1. indium aluminum nitride InAl₅N₆ (P3m1), at 20 GPa: HSE06@PBE computed band gap 2.81 eV
2. Sc₄C₂Ge (R3m): DFT (LDA) volume 17.6 Å³ per atom
3. SnSi₄C₅ (R3m): DFT-PBE hole mass (harmonic mean over directions) 0.612 m_e
4. zinc-blende GaN, +1.2% biaxial strain in the (110) plane: GW (G₀W₀@PBE) computed smallest direct gap 2.654 eV; vs expt.: unstrained GaN (cubic, F-43m): band gap = 3.3 eV
5. HfZrO4 (Pmmn), +1.6% uniaxial strain along [100], other dimensions held: DFT-PBEsol energy relative to the unstrained cell 2.991 meV/atom, uniaxial stress, positive in tension 5.895 GPa
6. potassium manganese nickel oxide K₂MnNiO₃ (P2₁2₁2₁): PBE+U volume 16.2 Å³ per atom
7. BeCdNCl (P3m1), at 20 GPa: DFT (LDA) computed smallest direct gap 0.574 eV
8. Hf2CoIr3Si4 (C222): DFT-PBE density 12.18 g/cm³, mean distance to the nearest neighbour 2.447 Å, lattice constant a 5.550 Å, lattice constant b 9.780 Å, lattice constant c 5.551 Å, mean distance from the Ir site to its 4 nearest neighbours 2.377 Å
9. B2NP (P-6m2): GFN1-xTB (tight binding) (remark: doubtful: it relaxed to a cell whose proportions differ from the given one's by over 8%) elastic constant C44 4.21 GPa, Poisson's ratio (Hill average) 0.420
10. zirconium niobium carbide ZrNbC₂ (R-3m): DFT-PBE density 7.186 g/cm³, mean distance to the nearest neighbour 2.274 Å, lattice constant a 3.235 Å, mean distance from the Zr site to its 6 nearest neighbours 2.327 Å
11. Sc2GeSiO7 (Cm), +1.6% biaxial strain in the (010) plane: DFT-PBE longest distance from Si to its first shell of neighbours 1.669 Å, strain normal to the (010) plane -1.681 %
12. strontium titanium tantalum oxide Sr₂TiTaO₆ (P4/mmm): optB88-vdW formation energy -3.51 eV per atom
13. strontium aluminum titanium oxide SrAl₂TiO₆ (I-42m): DFT-PBEsol computed band gap 1.38 eV
14. barium zirconium titanium oxide Ba₂ZrTiO₆ (Fm-3m), +0.5% uniaxial strain along [110]: DFT-PBE computed smallest direct gap 2.237 eV
15. B31 NiSi, +1.6% biaxial strain in the (001) plane: PET-OMat-S (machine-learned potential) (remark: doubtful: it relaxed to a cell whose proportions differ from the given one's by over 8%) volume 12.3 Å³ per atom; vs expt.: unstrained NiSi (Pnma): volume = 12.15 Å³/atom (diffraction)
16. lead hydride PbH₂ (Pnma): PW91 formation energy 0.33 eV per atom